## cesium lithium zinc oxide (CsLiZnO₂) (C2/c, monoclinic)
HSE06 results
computed energy band gap: 4.35 eV

## rubidium lithium cadmium telluride (RbLiCdTe₂) (I4̄m2, tetragonal)
r2SCAN+rVV10 results
computed energy band gap: 1.95 eV

## MnLi₂SiS₄ (I4̄, tetragonal)
HSE06 results
computed energy band gap: 3.90 eV

## orthorhombic RuScSi
HSE06 results
computed energy band gap: 0.00 eV
measured: band gap = 0 eV (a metal, no gap)

## NaScZrO4 (Pmc21)
HSE06 results
computed energy band gap: 5.47 eV

## K3SbO4 (P2/c)
HSE06 results
computed energy band gap: 3.72 eV

## calcium iridium phosphide (Ca₅Ir₁₉P₁₂) (P6̄2m, hexagonal)
r²SCAN results
computed energy band gap: 0.00 eV

## silver bismuth bromide (AgBiBr₄) (P2/m, monoclinic)
HSE06 results
computed energy band gap: 2.42 eV

## cesium calcium bromide (Cs₂Ca₃Br₈) (C2/m, monoclinic)
GW (G0W0 from r2SCAN) results
computed energy band gap: 7.40 eV

## Cu₂SiSe₃ (Cc, monoclinic)
an optimally tuned hybrid with spin-orbit coupling results
computed energy band gap: 1.46 eV

## Sr₂O₂F₂ (C2/m, monoclinic)
r2SCAN+rVV10 results
computed energy band gap: 4.35 eV

## lithium strontium nitride (LiSrN) (P4₂/mmc, tetragonal)
HSE06 results
computed energy band gap: 1.14 eV

## SnK₂As₂Se₆ (P3̄, trigonal)
HSE06 with spin-orbit coupling results
computed energy band gap: 1.34 eV

## Ag-Cd compound AgCd₃ (P6̄m2, hexagonal)
r²SCAN results
computed energy band gap: 0.00 eV

## FeRbSi₂O₆ (C2/c, monoclinic)
r2SCAN+U results
computed energy band gap: 2.87 eV

## AlHoO₃ perovskite
DD-r2SCANH results
remark: 4f levels left out
computed energy band gap: 8.91 eV